First-principles data

When ZrTiGe (I4/mmm) is calculated with HSE, the calculated energy gap is 0.00 eV.
When ScZrSnN (P6$_{3}$mc) is calculated with HSE, the calculated energy gap is 0.00 eV.
When In$_{2}$O$_{3}$ (Pmma) is calculated with GGA-PBEsol (remark: doubtful: the gap is so narrow that the bands may be crossed or inverted), the calculated energy gap is 0.14 eV. In the lab, In2O3 (Ia-3) shows an optical gap of 3.7 eV (roughly, the onset of strong absorption, above a weak onset, at an unstated temperature).
When Zn$_{7}$S$_{5}$Te$_{2}$ (R3m) is calculated with HSE, the calculated energy gap is 1.15 eV.
We ran OFR2 on Pb4PtS4Se (R-3m) and found that its calculated energy gap is 0.00 eV.
When CdCN$_{2}$ (R$\bar{3}$m) is calculated with TASK, the calculated energy gap is 3.49 eV.
When MgCdHg2Se4 (I-42m) (-1.6% uniaxial strain along [100]) is calculated with HSE, the calculated energy gap is 1.05 eV.
When Ga4AlAs5 (I-4) is calculated with M06-2X, the calculated energy gap is 4.25 eV. Experimentally, Al0.2Ga0.8As (alloy, F-43m) has a band gap of 1.7 eV (film, host layers of quantum well solar cell).
We ran rMS-RPBEl on ordered W$_{0.5}$Mo$_{0.5}$Pt (I4/mmm) and found that its calculated energy gap is 0.00 eV.
We ran HSE on Cu$_{2}$Ga$_{2}$Se$_{3}$S (C2) (pressure: 3 GPa) and found that its calculated energy gap is 1.72 eV. Experiment gives CuGaS0.5Se1.5 (alloy, I-42d) at ambient pressure an optical gap of 1.67 eV (absorption).
When Y4Te3S4 (C2/m) (+1.2% shear strain between [100] and [010]) is calculated with HSE, the calculated energy gap is 2.16 eV.
When In2GaAlAs4 (P-4m2) (on the lattice of In2GaAlSb4) is calculated with SCAN0 (remark: doubtful: the run may have ended in a false, metastable or unconverged electronic or spin state), the calculated energy gap is 0.65 eV.